Calculated properties

Cr₂Nb₂C₃Si in P3m1 by DFT-r2SCAN => magnetization M 0.47 μB/atom
ordered Hf₀.₇₅Zr₀.₂₅O₂ in Amm2, +3% uniaxial strain along [001] by HSE06@PBE => computed E_g^dir 6.512 eV
antifluorite lithium telluride in Fm3̄m, at 1 GPa by DFT-PBE => electron band mass 0.35 m0
LiCrPBr in P3m1, +4.5% biaxial strain in the (0001) plane by rSCAN => highest spin moment of any atom 3.109 μB
MoP in P63/mmc, -1.5% uniaxial strain along [1-100] by DFT-PBE (remark: doubtful) => Fermi-level density of states 0.457 states/eV per atom
MoCr₂Si₆ in C222, +0.5% biaxial strain in the (001) plane by DFT-PBE => mean atomic volume 12.6 Å3/atom
ordered Hf₀.₅Ti₀.₅O₂ in I4̄m2, +2.4% biaxial strain in the (001) plane by DFT-PBEsol => strain energy 12.81 meV/atom, half-trace of the in-plane stress tensor (compression negative) 6.874 GPa
ordered Sn₀.₂Si₀.₃Ge₀.₅ in R3m, +1.5% uniaxial strain along [0001], other dimensions held by GFN1-xTB (tight binding) => strain energy 2.157 meV/atom, stress along the uniaxial loading direction (positive for tension) 1.805 GPa
LaBi₃O₈ in Cm, +4.5% biaxial strain in the (100) plane, other dimensions held by vdW-DF2 => computed band gap E_g 0.60 eV
siderite (iron carbonate) in R3̄c, on the lattice of MgCO3 by DFT (LDA) => density of states N(E) averaged over approximately E_F ± 0.2 eV 1.011 states/eV per atom, spin polarization ratio near the Fermi energy -100 %, highest spin moment of any atom 3.552 μB; vs measured: unstrained FeCO3 (calcite type, R-3c): ordered moment 5 μB (for Fe, neutron diffraction)
2H-gallium arsenide, +3.6% uniaxial strain along [0001] by MS2 => mean atomic volume 23.5 Å3/atom; vs measured: unstrained GaAs (F-43m): volume 22.59 Å³/atom (diffraction)
KLi₄NbO₅ in P1̄, +3% biaxial strain in the (001) plane by DFT-PBEsol => cell length a 5.935 Å, unit-cell edge length b 6.068 Å, c-axis lattice parameter 8.061 Å, crystallographic density D_x 3.209 g/cm^3, average nearest-neighbour interatomic distance 2.007 Å, minimum distance from Li to its nearest neighbors 1.937 Å; vs measured: KLi4NbO5 (P-1): a = 8.169, b = 5.922, c = 5.897 Å (single crystal, X-ray diffraction, on the paper's own axes)
AuSn₂ in Fm3̄m, on the lattice of AuIn2 by MACE-MPA-0 (machine-learned potential) => bulk modulus 92 GPa
ZnIn₂SiO₆ in P6̄m2 by MACE-MPA-0 (machine-learned potential) => mean atomic volume 12.2 Å3/atom
ordered Cd₀.₅Zn₀.₅S₀.₅Se₀.₅ in Cm by DFT-PBE => mean atomic volume 24.8 Å3/atom
KCr₂Ir₂O₈ in C2/m by PBE+U => magnetization M 0.39 μB/atom
Fe3Pt4Ni5 in Pmmm, -1.2% uniaxial strain along [001] by DFT (LDA) => density of states N(E) averaged over approximately E_F ± 0.4 eV 0.994 states/eV per atom, spin polarization ratio near the Fermi energy -48.48 %, highest spin moment of any atom 2.926 μB
Bi3SbSeTe5 in Cm by r2SCAN+rVV10 (remark: doubtful: the gap is so narrow that the bands may be inverted) => electron band mass 0.12 m0
ZnCdGaAl3O8 in R3m, +0.75% biaxial strain in the (0001) plane by DFT-PBEsol (remark: without LO-TO splitting) => top zone-centre optical mode 780 cm⁻¹
ordered AlTe₀.₂₅Se₀.₂₅S₀.₅, free-standing 2D crystal by HSE06@PBE (remark: doubtful) => ionization energy 5.83 eV
SiSSe in P3m1 by DFT (LDA) => computed E_g^dir 1.346 eV
BaH₂GeO₄ in I4̄2d by DFT-PBEsol => computed band gap E_g 4.30 eV
Ti₄NiP in P4/mcc, -1.5% biaxial strain in the (100) plane by PET-OMat-S (machine-learned potential) => strain energy 4.237 meV/atom, half-trace of the in-plane stress tensor (compression negative) -3.150 GPa
Cr6SiAs in Pm-3 by DFT-r2SCAN (remark: doubtful) => density of states N(E) averaged over approximately E_F ± 0.2 eV 0.700 states/eV per atom